DFT results

NiCO3 (R-3c), +1% biaxial strain in the (0001) plane
functional: PBEsol
net magnetization: 0.00 μB per atom

FeNi₃B₃ (No. 9)
functional: PBE
net magnetization: 0.18 μB per atom

Cs₂Ni₃ZrF₁₂ (No. 166)
functional: PBE+U
net magnetization: 0.11 μB per atom

MnNiW2O8 (C2/m)
functional: r2SCAN
net magnetization: 0.58 μB per atom

ZrVN₂ (No. 123), at the lattice parameters of ZrTiN₂
functional: PBE
net magnetization: 0.40 μB per atom

Co₃Au₅ (No. 99)
functional: r2SCAN
net magnetization: 0.74 μB per atom

FeMn2CSn (P4/mmm)
functional: PBEsol
net magnetization: 0.72 μB per atom

CuMgS₂ (No. 187)
functional: LDA
net magnetization: 0.00 μB per atom

Ca₂RuO₄ (No. 64)
functional: SCAN
remark: doubtful: the run may have ended in a false, metastable or unconverged electronic or spin state
net magnetization: 0.00 μB per atom

Mn₂IrCo (No. 12)
functional: LDA
remark: not the ground state
net magnetization: 0.00 μB per atom

Mn₂SeTe (No. 156)
functional: rev-vdW-DF2
remark: not the ground state
net magnetization: 2.48 μB per atom

VSnSe₄ (No. 164)
functional: LDA
net magnetization: 0.18 μB per atom

Zr₃Fe₂Sb₃P (No. 193)
functional: PBE
net magnetization: 0.00 μB per atom

Sr₂CoWO₆ (No. 225), pressure: 2 GPa
functional: PBE
net magnetization: 0.30 μB per atom

La₂CoZrO₆ (No. 225)
functional: PBE
remark: not the ground state; doubtful: the run may have ended in a false, metastable or unconverged electronic or spin state
net magnetization: 0.29 μB per atom

Mn₂AlB₂ MAB phase
functional: PBE
net magnetization: 0.16 μB per atom

SbCrO₃ (No. 99)
functional: rev-vdW-DF2
net magnetization: 0.00 μB per atom

WMoCo₆ (No. 187), pressure: 15 GPa
functional: PBE
net magnetization: 0.21 μB per atom

Li₅Ag₃CrO₆ (No. 185)
functional: r2SCAN
net magnetization: 0.13 μB per atom

CrTaNbC3 (Amm2), spins ferromagnetic
functional: PBEsol
net magnetization: 0.32 μB per atom

rhombohedral BiFeO₃ (No. 161), pressure: 4 GPa
functional: r2SCAN
net magnetization: 0.00 μB per atom
experimental value: BiFeO3 (perovskite): saturation moment per atom 0.01 μB (in a saturating field, 5 K, weak ferromagnetism of canted antiferromagnet, epitaxial film, SQUID magnetometry)

MnCoNi6 (P4/mmm)
functional: PW91
net magnetization: 1.07 μB per atom

AgAuCrO₃ (No. 15)
functional: PBE+U
net magnetization: 0.36 μB per atom

Fe₃Co₅ (No. 38), (001) in-plane biaxial strain of -1.2%
functional: PBEsol
net magnetization: 1.86 μB per atom

YCrO₃ (No. 167), (0001) in-plane biaxial strain of -1%
functional: PBE
net magnetization: 0.00 μB per atom

MnFePtNi₉ (No. 99)
functional: PBE
net magnetization: 0.96 μB per atom

Mn₂FeTe₃ (No. 155)
functional: PBEsol
net magnetization: 1.63 μB per atom

Nd2Ir2O7 (Fd-3m), +4.5% biaxial strain in the (001) plane, other dimensions held
functional: PBE
net magnetization: 0.57 μB per atom

CoAg₂Al₃ (No. 156), (0001)-layered antiferromagnetic order
functional: BLYP
net magnetization: 0.00 μB per atom

NiFe (No. 221)
functional: optB88-vdW
net magnetization: 1.67 μB per atom
experimental value: NiFe (alloy, Fm-3m): saturation moment per atom 1.64 μB (magnetic induction)

GdZnTl (P63/mmc), +1.6% biaxial strain in the (0001) plane, other dimensions held
functional: PBE+U
net magnetization: 2.50 μB per atom

CoCuAl₂ (No. 123), pressure: 5 GPa
functional: SCAN
net magnetization: 0.14 μB per atom